Simulation summary

Formula; Space group; System; Theory; Remark; Result; measured
Zr4ZnCd; P4/nmm; -; PET-MAD-S 1.6 (machine-learned potential); -; "G_VRH 26.51 GPa; isotropic Young's modulus in the Voigt–Reuss–Hill (VRH) scheme 71.72 GPa; elastic stiffness c11 115.0 GPa; elastic stiffness c12 42.54 GPa; elastic stiffness c13 80.55 GPa; elastic stiffness c33 115.7 GPa"; -
BaSr2Li4; Immm; -; PET-OMat-S (machine-learned potential); -; lowest optical phonon frequency at Γ (imaginary shown as negative) 41.88 cm^-1; -
Sn3Bi2Se3Te3; C2/m; -; PBEsol; -; DOS near EF (about ±0.4 eV) 0.308 states/eV per atom; -
Sn3Cu7; #12; -; HSE06; doubtful: it includes the strain energy of another functional's geometry; enthalpy of formation 0.0 eV per atom; -
Ag2Ba2S2Se; #12; -; MACE-MPA-0+D3(BJ) (machine-learned potential); -; enthalpy of formation -1.2 eV per atom; -
AlB2-type TaB2; P6/mmm; +1.5% biaxial strain in the (10-10) plane; r²SCAN; -; "reflectivity at 589 nm 70.32 %; n(589 nm) 2.076; extinction coefficient k at 589 nm 4.303; n(193 nm) 2.204; extinction coefficient k at 193 nm 2.024"; -
Sn4Ta4TeSe3; I4mm; -; HSE06+D3(BJ); -; calculated band-gap energy 0.0 eV; -
PtZr3S8; #164; -; LDA; doubtful: it includes the strain energy of another functional's geometry; enthalpy of formation -1.4 eV per atom; -
MoSrAsO2; #123; -; optB88-vdW; doubtful: it includes the strain energy of another functional's geometry; enthalpy of formation -1.7 eV per atom; -
A15 W; -; -1.5% [110] uniaxial strain; GFN1-xTB (tight binding); -; "strain energy 1.387 meV per atom; uniaxial stress (+ tensile, − compressive) -1.587 GPa"; -
monoclinic HfO2; -; -; HSE06; -; "calculated direct gap Eg,dir 5.773 eV; hole effective mass (harmonic mean over directions) 2.417 m_e"; smallest direct gap = 5.61 eV (monoclinic, powder, 300 K, diffuse reflectance)
C16H4Cl4N4; P-1; at 4 GPa; SG4; doubtful; hole effective mass (harmonic mean over directions) 1.521 m_e; -
Na4Y2ScInS8; C2/m; -; r²SCAN; -; volume 22 Å3/atom; -
SnIn2F6; #12; -; PBEsol; -; "ρ_calc 4.718 g/cm3; mean nearest-neighbour distance 2.102 angstrom; a-axis length 6.862 angstrom; unit-cell parameter b 7.603 angstrom; unit cell dimension c 6.654 angstrom; lattice angle β of the conventional cell 110.3 °"; -
Pd3Co; #194; -; r²SCAN; -; volume 14 Å3/atom; -
Ni2CoTiGe2; #99; -; PET-OMat-S (machine-learned potential); doubtful: the cell is unstable against strain in DFT; "G_VRH 39.32 GPa; isotropic Young's modulus in the Voigt–Reuss–Hill (VRH) scheme 107.9 GPa; elastic stiffness c11 173.2 GPa; elastic stiffness c12 124.9 GPa; elastic stiffness c13 111.1 GPa; elastic stiffness c33 240.3 GPa"; -
HfSTe; #11; -; PET-MAD-S 1.6 (machine-learned potential); doubtful: it includes the strain energy of another functional's geometry; enthalpy of formation -1.4 eV per atom; -
C5H3I2N; #42; at 2 GPa; r2SCAN+D3(BJ); -; calculated direct gap Eg,dir 3.440 eV; -
CoTiSi; #62; -; r²SCAN; -; maximum first-shell bond length around cobalt 2.331 angstrom; -
C7H3ClN2O2; #2; biaxially strained by +0.75% in the (001) plane; r2SCAN+rVV10; -; calculated band-gap energy 2.8 eV; -
I2Br; #5; +1% [100] uniaxial strain; r2SCAN+D3(BJ); doubtful; hole effective mass (harmonic mean over directions) 0.970 m_e; -
C9H7N3OSe; P-1; -; rVV10; -; "G_VRH 5.78 GPa; isotropic Young's modulus in the Voigt–Reuss–Hill (VRH) scheme 15.32 GPa; Poisson's ratio (Voigt–Reuss–Hill average) 0.325"; -
Cu2SrGeS4; #121; -; RPA@r2SCAN; doubtful: it includes the strain energy of another functional's geometry; enthalpy of formation -1.0 eV per atom; -
Zr4InGaC2; R-3m; -; HSE06; -; enthalpy of formation -0.8 eV per atom; -